DFT results

Within LDA, tetragonal Al₂Ag₂Sr (I4/mmm, #139) (on the lattice of SrAg2Sn2) is found to have a DOS within ~0.2 eV of EF of 0.565 states/eV per atom.
orthorhombic Ti₂HfBa₃O₉ (Cmmm, #65) was studied in MACE-MPA-0 (machine-learned potential), where its enthalpy of formation equals -3.31 eV per atom.
Within MACE-MPA-0+D3(BJ) (machine-learned potential), 4H-SnSe₂ (-3% biaxial strain in the (0001) plane) is found to have a total energy per atom referenced to zero strain of 18.55 meV/atom and an average in-plane stress (σxx + σyy)/2 (tensile > 0) of -4.050 GPa.
Within r2SCAN+D4, rhombohedral ordered GaP₀.₂₅As₀.₇₅ (R3m, #160) (+1% biaxial strain in the (0001) plane, other dimensions held) is found to have a theoretical bandgap of 0.76 eV. As measured, GaP0.25As0.75 (alloy, F-43m) has a band gap of 1.72 eV (film, photoluminescence).
Within WC, cubic ordered Sc₀.₂₅Al₀.₇₅N (Pm3̄m, #221) is found to have a theoretical smallest direct gap of 1.961 eV.
monoclinic ordered Mg₀.₇₅Hg₀.₂₅O (Cm, #8) was studied in GGA-PBEsol, where its volume equals 13.1 A^3/atom.
Within PBE+D3(BJ), rhombohedral PbSiAs₂ (R3m, #160) is found to have a volume of 28.4 A^3/atom.
Within GGA-PBE, luzonite-type In₀.₂₅Ga₀.₇₅As is found to have a volume of 25.3 A^3/atom.
Within GGA-PBEsol, tetragonal ordered Zn₀.₅Cd₀.₅O (P4/mmm, #123) is found to have a volume of 11.5 A^3/atom.
Within GGA-PBEsol, orthorhombic GaAg (Cmmm, #65) is found to have a mass per unit volume of 8.809 g/cm^3, a ⟨dNN⟩ of 2.701 Å, a length of lattice vector a of 2.905 Å, a length of lattice vector b of 5.061 Å, a lattice parameter c of 4.555 Å and an avg. NN distance at the Ga site (10 neighbors) of 2.828 Å.
Within GGA-PBEsol, rhombohedral MnV₃NbTa (R3m, #160) (-1% biaxial strain in the (0001) plane) is found to have a DOS within ~0.2 eV of EF of 0.490 states/eV per atom.
Within GGA-PBE, tetragonal MoTi₂NbN₄ (P4/mmm, #123) (at 6 GPa) is found to have a DOS within ~0.2 eV of EF of 0.520 states/eV per atom.
monoclinic ordered Mg₀.₅Hg₀.₅Se (Pm, #6) (+1% biaxial strain in the (001) plane) was studied in PET-OMat-S+D3(BJ) (machine-learned potential), where its volume equals 27.9 A^3/atom.
Within GGA-PBE, tetragonal TiZrPb₂O₆ (P4mm, #99) is found to have an enthalpy of formation of -2.42 eV per atom.
tetragonal VInBa₂O₆ (P4/mmm, #123) was studied in PET-OMAD-S (machine-learned potential), where its volume equals 13.5 A^3/atom.
Within LDA, B2NSb (P-3m1) is found to have a volume of 12.4 A^3/atom.
tetragonal BiAlSr₂O₆ (P4/mmm, #123) was studied in MACE-MPA-0 (machine-learned potential), where its modulus of rigidity (Hill average) equals 83.92 GPa, its E_VRH equals 206.3 GPa, its C11 equals 249.8 GPa, its C12 equals 56.63 GPa, its C13 equals 69.34 GPa and its C33 equals 252.6 GPa.
Within r²SCAN, orthorhombic PbZnNa₂O₄ (C222₁, #20) (remark: doubtful: it includes the strain energy of another functional's geometry) is found to have an enthalpy of formation of -1.44 eV per atom.
MoTeO6 (Pmn21) was studied in LDA (remark: doubtful: it includes the strain energy of another functional's geometry), where its enthalpy of formation equals -1.46 eV per atom.
Within GGA-PBE, wurtzite ZnS is found to have a length of lattice vector a of 3.848 Å, a lattice parameter c of 6.310 Å, a mass per unit volume of 3.999 g/cm^3 and a ⟨dNN⟩ of 2.359 Å. Measurements on ZnS (P63mc) find a = 3.81, c = 6.26 Å (wurtzite) and a density of 4.09 g/cm³ (wurtzite 2H, X-ray density).
Within PBE+D3(BJ), rhombohedral AlInO₃ (R3̄c, #167) is found to have a theoretical smallest direct gap of 1.953 eV.
Within MS2, rhombohedral ordered In₀.₅Al₀.₅N (R3m, #160) (on the lattice of InGaN2) is found to have an average electron effective mass of 0.12 m0.
Within optB88-vdW, orthorhombic RhIr (Pmmm, #47) (-0.5% uniaxial strain along [001]) is found to have a DOS within ~0.2 eV of EF of 1.139 states/eV per atom.
monoclinic Lu₂La₂N₃F₃ (Pm, #6) (+2% biaxial strain in the (001) plane, other dimensions held) was studied in r²SCAN, where its theoretical bandgap equals 1.57 eV.